Task: estimate the DFT-r2SCAN result for orthorhombic Mn3Rb2S4 [Ibam].
Answer: net magnetic moment μ 0.00 Bohr magnetons per atom

Q: What does AMSET (on r²SCAN's bands) give for rhombohedral GeP2S6 [R3] (light: sun, lifetime: 1, gap: G0W0, bands: semilocal)?
A: The μe in the photovoltaic cell is 59.8 cm²/Vs and the hole drift mobility in the PV cell is 7.0 cm²/Vs.

Task: estimate the r²SCAN+rVV10, at 300 K with vibrations result for scheelite-type BiLiF4.
Answer: equilibrium volume at 300 K (r2SCAN + phonons) 13.04 Å³/atom
As measured, it has a volume of 13.25 Å³/atom (diffraction).

Q: What does spin-polarised G0W0@HSE06 give for Mg3FeO4 [C2/m]?
A: The energy of the lowest unoccupied d state relative to the CBM (G0W0 on HSE06) is 0.24 eV.